Simulation summary

| crystal | space group | case | functional | remark | atomic volume [A^3/atom] | expt. |
|---|---|---|---|---|---|---|
| rhombohedral Zn₅Cd₂S₅Te₂ | R3m, rhombohedral | - | GGA-PBEsol | - | 23.2 | - |
| LiNbRhIn | F-43m | - | PET-OMat-S (machine-learned potential) | - | 16.0 | - |
| rhombohedral EuOH | R-3m, rhombohedral | - | GGA-PBEsol | - | 13.2 | - |
| PtAu5 | Cmmm | -3.6% biaxial strain in the (100) plane | r²SCAN | - | 16.8 | - |
| Ti4GaSn | P-6m2 | - | GGA-PBEsol | - | 16.7 | - |
| V4NiPd | Cmmm | +3% biaxial strain in the (001) plane | SevenNet-l3i5 (machine-learned potential) | - | 13.5 | - |
| rhombohedral Zn₃CdSeTe₃ | R3m, rhombohedral | - | HISS | - | 28.4 | - |
| n = 3 Ruddlesden–Popper Ti₃Sr₄O₁₀ | - | -1% isotropic strain within the (001) plane | rigid-ion Morse (force field) | - | 12.7 | - |
| tetragonal LaOBr | P4/nmm, tetragonal | - | r²SCAN | - | 21.9 | volume 21.31 Å³/atom (diffraction) |
| wurtzite InN | - | -3% isotropic strain within the (10-10) plane | r²SCAN | - | 15.1 | unstrained InN (P63mc): volume 15.39 Å³/atom (diffraction) |
| rhombohedral Mg₃BeSe₄ | R3m, rhombohedral | - | PET-OMat-S (machine-learned potential) | - | 24.5 | - |
| LaMoO4 | C2/c | - | HSE | - | 13.7 | - |
| CsCl-type HfCo | - | - | LDA | not the ground state | 14.5 | volume 15.84 Å³/atom (diffraction) |
| cubic Rh₃V | Pm-3m, cubic | [001] axis strained uniaxially by -1.2% | r²SCAN | - | 13.4 | unstrained Rh3V (Pm-3m): volume 13.55 Å³/atom (diffraction) |
| hexagonal CuNiLaSi | P6₃mc, hexagonal | - | WC | - | 17.7 | - |
| CdHg3ZnS5 | R3m | - | Stillinger-Weber (force field) | - | 23.9 | - |
| tetragonal Co₆Ti₄MgLu | I4/mmm, tetragonal | - | PET-OMat-S (machine-learned potential) | - | 14.0 | - |
| orthorhombic AgTi | Pmma, orthorhombic | - | EAM (force field) | - | 17.7 | AgTi (P4/mmm): volume 17.17 Å³/atom (diffraction) |
| Cu2CdSiS4 | Pmn21 | at 5 GPa | HSE | - | 18.4 | Cu2CdSiS4 (Pmn21) at ambient pressure: volume 19.24 Å³/atom (diffraction) |
| trigonal Sn₂In₇ | P-31m, trigonal | - | HSE12s+SOC | - | 26.7 | - |
| orthorhombic SbInO₃ | Pnma, orthorhombic | - | MACE-MPA-0 (machine-learned potential) | - | 14.0 | - |
| monoclinic AlGaIn₃N₅ | Cm, monoclinic | - | GGA-PBEsol | - | 13.5 | - |
| tetragonal In₂ZnSe₄ | P-42m, tetragonal | +2% isotropic strain within the (001) plane | r²SCAN | - | 27.8 | unstrained In2ZnSe4 (I-4): volume 26.60 Å³/atom (diffraction) |
| triclinic Ta₂La₄Na₂S₁₁O | P1, triclinic | - | MACE-MPA-0+D3(BJ) (machine-learned potential) | - | 21.8 | - |